BaMo6O10 (Pnma): theory against experiment

### Volume
| source | value | notes |
|---|---|---|
| r2SCAN+U | 12.7 Å³/atom | calculated |
| experiment | 11.85 Å³/atom | diffraction |